When GaTi17O36 in Cmmm is calculated with r2SCAN, the volume is 10.4 Å3/atom.
When Bi3Ba8SbSe2 in C2 is calculated with r2SCAN, the volume is 40.8 Å3/atom.
In the lab, CaIrO3 (Cmcm) shows a volume of 11.34 Å³/atom (diffraction). When calcium iridate in Pbam is calculated with r2SCAN, the volume is 11.6 Å3/atom.
We ran r2SCAN on PdMn4 in I4/m and found that its volume is 14.7 Å3/atom.
When Y4C7 in P21/c is calculated with HSE06, the volume is 14.4 Å3/atom.
When Nb3InCa2O10 in P21 is calculated with r2SCAN, the volume is 14.2 Å3/atom.
When La7Ni8InO32 in P1 is calculated with r²SCAN+U, the volume is 12.7 Å3/atom.
When Hf2ON2 in C2/c is calculated with r2SCAN, the volume is 12.5 Å3/atom.
We ran r2SCAN on Sc6Ge3N8 in P-3m1 (no spin) and found that its volume is 13.7 Å3/atom.
We ran r2SCAN on Ir2MnHf in Fm-3m and found that its volume is 15.8 Å3/atom.
When SnPbKRbBr2Cl4 in P-1 is calculated with r²SCAN+rVV10, the volume is 32.7 Å3/atom.
We ran r²SCAN+rVV10 on BaAg2SiS4 in I-42m and found that its volume is 22.6 Å3/atom.